DFT results

r²SCAN predicts that Cs4Ca4AsPSb2 (#42) has an average volume per atom of 39.9 Å³/atom.
r²SCAN predicts that TiAlCu3 (R3m) (R3m order with 50% unlike pairs) has a calculated band-gap energy of 0.00 eV.
LAK predicts that Sn5S2SeTe2 (I4mm) has a directionally averaged hole effective mass (harmonic mean) of 0.382 m₀ and a median energy of optical transitions of 1.982 eV.
r²SCAN predicts that Au7Li (#139) has a formation energy per atom of -0.18 eV/atom.
HSE12 predicts that FeIn5 (I4/mcm) (remark: doubtful) has an average volume per atom of 24.1 Å³/atom.
GGA-PBEsol predicts that yttrium gallium garnet (Y3Ga5O12) has a formation energy per atom of -2.64 eV/atom.
GGA-PBEsol gives Li2SiSe3 (#9) (remark: without LO-TO splitting) a highest-frequency Γ mode without LO–TO splitting of 472 cm^-1.
DFT-LDA predicts that RbLi3S2 (#12) ((100)-plane biaxial strain: +1.5%) has a calculated band-gap energy of 3.15 eV.
r²SCAN gives Mg3SnSi2O8 (#12) (under biaxial strain of +2% in the (100) plane, other dimensions fixed) a CBM effective mass of 2.22 m₀.
B3PW91 predicts that BiSbO2Se (Cmmm) has a calculated band-gap energy of 1.00 eV.
GGA-PBEsol gives CaZrO3 (R-3c) a formation energy per atom of -3.39 eV/atom. Experiment gives CaZrO3 (Pnma) a formation enthalpy of -1776 kJ/mol (powder, 298.15 K, hydrofluoric acid solution calorimetry).
GGA-PBEsol predicts that Na2ScAsSe2S2 (#10) (same cell size and shape as Na2ScSbSe2S2) has a CBM effective mass of 0.25 m₀.
rVV10 predicts that CFN (#107) (remark: without LO-TO splitting) has a highest-frequency Γ mode without LO–TO splitting of 2271 cm^-1.
BEEF-vdW gives Re3Ir (#221) (same cell size and shape as Mn3Ir) a B0 of 875 GPa.
vdW-DF2 predicts that MgTl2HfTe4 (P4/nbm) has an average volume per atom of 38.5 Å³/atom.
MACE-MPA-0 (machine-learned potential) predicts that CsLi3Ta4Se12 (#204) has a formation energy per atom of -0.70 eV/atom.